Calculated properties

Formula, Space group, System, Functional, Bulk modulus B [GPa], experimental value
CuAu-ordered GaAs0.5Sb0.5, "P-4m2, no. 115", -, PBEsol+D3(BJ)+SOC, 64, -
ordered Ni2Ge0.5Sn0.5, "P-6m2, no. 187", -, SevenNet-l3i5 (machine-learned potential), 158, -
ZrPdS4, "P2/m, no. 10", -, vdW-DF-C09, 49, -
TiS2, Pa-3, -, GFN1-xTB (tight binding), 96, TiS2 (P-3m1): bulk modulus = 45.9 GPa (by x-ray diffraction under pressure)
zinc blende AlN, -, -, DFT (PBEsol), 201, "AlN (wurtzite, P63mc): bulk modulus = 208 GPa (powder, high-pressure XRD)"
Ga3PAsSb, "P3m1, no. 156", -, MACE-MPA-0 (machine-learned potential), 58, -
ordered RbBa1.5Sr1.5, "R3m, no. 160", -, SevenNet-0 (machine-learned potential), 17, -
In3Ga2AlAs6, Cm, -, MACE-MPA-0 (machine-learned potential), 57, -
Cs3NbO8, "I-42m, no. 121", -, DFT (PBE), 24, -
MgZr2N3Br, P4/mmm, -, DFT (PBEsol), 147, -
GdAuSn, "F-43m, no. 216", -, DFT (PBEsol), 87, -
ordered AlP0.6As0.4, "R3m, no. 160", -, PET-MAD-S 1.6 (machine-learned potential), 75, -
ordered AlAs0.5Sb0.5, "P4/mmm, no. 123", at the lattice parameters of Al2PSb, r2SCAN meta-GGA, 93, -
NaLiBi2O6, R3, -, MACE-MPA-0 (machine-learned potential), 87, -
MgO, "P42/mnm, no. 136", -, PET-MAD-S 1.6 (machine-learned potential), 114, "MgO (Fm-3m): bulk modulus = 163 GPa (300 K, adiabatic)"
ScNbIr6B, "F-43m, no. 216", -, MACE-MPA-0 (machine-learned potential), 299, -
zinc blende Si0.5Ge0.5, "F-43m, no. 216", external pressure of 4 GPa, r2SCAN meta-GGA, 102, -
orthorhombic FeSe2, -, -, DFT (PBEsol), 139, "bulk modulus = 121.6 GPa (marcasite type (ferroselite), single crystal, 298 K, second-order Birch-Murnaghan fit to 46 GPa, X-ray diffraction under pressure)"
Ti4TaC2N3, "R3m, no. 160", -, PET-MAD-S 1.6 (machine-learned potential), 254, -
TiMoCo2Al4, Pmm2, -, EAM (force field), 102, -
ordered Sn0.125Si0.875, "P-43m, no. 215", -, PET-OMat-S (machine-learned potential), 78, -
GeSnO3, "Pm-3m, no. 221", -, DFT-LDA, 184, -
InGa3AlP5, R3m, -, PET-OMat-S (machine-learned potential), 73, -
RbBiTe2, "P63/mmc, no. 194", -, DFT (PBE), 24, -